formula & symmetry & case & expt. & method & remark & calculated band-gap energy [eV] \\
\hline
Li2MoBr6 & R-3 & - & - & rVV10 & - & 0.00 \\
BaSnBiTaO6 & Cm & - & - & GW (G₀W₀@HSE06) & - & 3.92 \\
Bi2S2Te & C2/m & -0.75% uniaxial strain along [100] & - & HSE06+D3(BJ) & - & 1.64 \\
CsRbAuCl & F-43m & - & - & hybrid DFT (HSE06) & - & 3.87 \\
Re3SnGe2 & P6/mmm & on the lattice of Mn3SnGe2 & - & HSE12s & doubtful: it relaxed to a cell whose proportions differ from the given one's by over 8% & 0.00 \\
Rb2InBiI6 & R3 & at 2 GPa & - & hybrid DFT (HSE06) & - & 1.26 \\
In3GaP2As2 & Amm2 & +3.38% shear strain between [100] and [010] & - & DFT (PBEsol) & - & 0.00 \\
ZrSn2Se4Te2 & P3m1 & - & - & optB88-vdW & - & 0.00 \\
Ti2NiGa & P4/mmm & on the lattice of Sc2NiGa & - & hybrid DFT (HSE06) & - & 0.00 \\
Mg5S3SeTe & Imm2 & - & - & DFT (PBEsol) & - & 1.60 \\
α-diarsenic tritelluride & C2/m & +2% biaxial strain in the (001) plane, other dimensions held & unstrained As2Te3 (C2/m): band gap = 1.0 eV (298 K) & DD-r²SCANH & - & 0.55 \\
Ba2SrAs2 & P-3m1 & +1.5% biaxial strain in the (0001) plane & - & M06 & - & 1.53 \\
HfV3P2 & I4mm & +1.5% biaxial strain in the (110) plane & - & HISS & - & 0.00 \\
Mg4CdZnO6 & P-3m1 & - & - & DFT-LDA & - & 2.41 \\
Mg3NSb & Pm-3m & at 4 GPa & Mg3NSb (Pm-3m): smallest direct gap = 1.3 eV (film, 295 K, optical absorption onset) & optB88-vdW & - & 0.90 \\
CaMg2Al2Se6 & P1 & - & - & hybrid DFT (HSE06) & - & 2.88 \\